Ga3PAs2 (P3m1) (P3m1 order with 17% unlike pairs) was studied in HSE06@PBE, where its calculated min. direct gap equals 1.244 eV.

Within HSE06@PBE, rhombohedral PtS8Sn3 (R-3m, no. 166) (-0.8% equibiaxial strain in (0001)) is found to have a calculated min. direct gap of 1.829 eV.

orthorhombic Ge3Si5 (Amm2, no. 38) was studied in DFT-PBE, where its calculated min. direct gap equals 0.629 eV.

Within HSEsol, CdHgSe2 (R3m) (-2% biaxial strain in the (0001) plane) is found to have a calculated min. direct gap of 0.413 eV.

orthorhombic CdMg4O5 (Immm, no. 71) (at 8 gigapascals) was studied in WC, where its calculated min. direct gap equals 3.029 eV.

Within DFT-PBE, monoclinic InO7ScSi2 (C2, no. 5) (sheared by +1.5% between the [010] and [001] axes) is found to have a calculated min. direct gap of 3.653 eV.

Within DFT-PBE, orthorhombic Na2O3Ti (Immm, no. 71) is found to have a calculated min. direct gap of 1.876 eV.

anti-Ruddlesden-Popper Ca4Sb2O (I4/mmm) was studied in DFT-PBEsol, where its calculated min. direct gap equals 1.085 eV.

orthorhombic GaIn3P4 (Amm2, no. 38) (+1.5% equibiaxial strain in (001)) was studied in GLLB-SC, where its calculated min. direct gap equals 1.230 eV. When In0.75Ga0.25P (P63mc) is measured, the band gap is 1.6 eV (nanostructure, 10 K, photoluminescence assigned to band-to-band emission).

Within WC, rhombohedral AlInO3 (R3c, no. 161) is found to have a calculated min. direct gap of 2.202 eV.

Mg4SeTe3 (P3m1) (+1% biaxial strain in the (0001) plane, other dimensions held) was studied in HSE06@PBE, where its calculated min. direct gap equals 2.669 eV.

hexagonal BGaNP (P-6m2, no. 187) (at the lattice parameters of AlBNP) was studied in DFT (LDA) (remark: doubtful: the gap is so narrow that the bands may be crossed or inverted), where its calculated min. direct gap equals 0.305 eV.

Within AM05, tetragonal KO6YZr2 (P4/mmm, no. 123) (at the lattice parameters of KLaZr2O6) is found to have a calculated min. direct gap of 2.961 eV.

A freestanding sheet of PSb was studied in HSE06@PBE (remark: doubtful: the step to a band edge, which was taken from another method's bands, may not hold here), where its calculated min. direct gap equals 0.738 eV.

Within HSE06@PBE, B2 ClCs (+1.5% equibiaxial strain in (110)) is found to have a calculated min. direct gap of 6.183 eV. Measurements on unstrained ClCs (Pm-3m) find a band gap of 8.2 eV.

BaSb2O6 (P-31m) (-3.6% biaxial strain in the (11-20) plane) was studied in HSE06@PBE, where its calculated min. direct gap equals 4.802 eV.

Within LAK, HfZr2SiO8 (P-42m) (at 7.5 GPa) is found to have a calculated min. direct gap of 4.655 eV.

Within B3LYP, monoclinic GeO8TiZr2 (Cm, no. 8) (at 10 gigapascals) is found to have a calculated min. direct gap of 5.531 eV.

Within GW (G₀W₀@PBE), ZnHgS2 (P-4m2) is found to have a calculated min. direct gap of 1.139 eV.

AlGaB4N6 (Pm) (-3% biaxial strain in the (001) plane, other dimensions held) was studied in DFT-PBEsol, where its calculated min. direct gap equals 2.290 eV.

Within DFT-PBEsol, rhombohedral AlCdInO4 (R3m, no. 160) (at 7.5 gigapascals) is found to have a calculated min. direct gap of 1.216 eV.

Within DFT-HSE06, a freestanding sheet of Sc2SeTe2 (uniaxial strain ε_yy = +1%, y in-plane and ⊥ shortest lattice vector) is found to have a calculated min. direct gap of 1.993 eV.

tetragonal S3W (P-421m, no. 113) (at 0.5 gigapascals) was studied in PBE+D3(BJ), where its calculated min. direct gap equals 0.944 eV.

Within DFT-PBE, monoclinic BiCu2S4Sb (P21/m, no. 11) (ε_[010] = -1.2%, uniaxial) is found to have a calculated min. direct gap of 0.798 eV.

trigonal Mo2S7SeW2 (P3m1, no. 156) was studied in PBE+D3(BJ), where its calculated min. direct gap equals 1.541 eV.

Within B3LYP, trigonal GaN3Sc2 (P-3m1, no. 164) is found to have a calculated min. direct gap of 3.635 eV.

cubic Li2Te4Zn3 (P-43m, no. 215) (-0.8% equibiaxial strain in (111)) was studied in PBE0@PBE, where its calculated min. direct gap equals 3.003 eV.

Within DFT-r2SCAN, chalcopyrite CuGaSe2 (I-42d) (+1.2% biaxial strain in the (001) plane) is found to have a calculated min. direct gap of 0.507 eV. Experiment gives unstrained CuGaSe2 (chalcopyrite, I-42d) a band gap of 1.7 eV.

trigonal Cu2GaInO4 (P-3m1, no. 164) (+1.6% equibiaxial strain in (10-10)) was studied in HSE03, where its calculated min. direct gap equals 2.362 eV.

hydrophilite (CaCl2) (+2.4% equibiaxial strain in (010)) was studied in GW (G₀W₀@PBE), where its calculated min. direct gap equals 8.125 eV. Experimentally, unstrained CaCl2 (Pnnm) has a band gap of 10.5 eV (single crystal, XPS and quantum yield).

Within BLYP, orthorhombic BiNbO7Y2 (Imma, no. 74) is found to have a calculated min. direct gap of 2.223 eV.

tetragonal LaNbO4 (P-4m2, no. 115) was studied in revPBE, where its calculated min. direct gap equals 2.112 eV. Experiment gives LaNbO4 (monoclinic fergusonite, C2/c) a band gap of 4.35 eV (powder, UV-vis diffuse reflectance).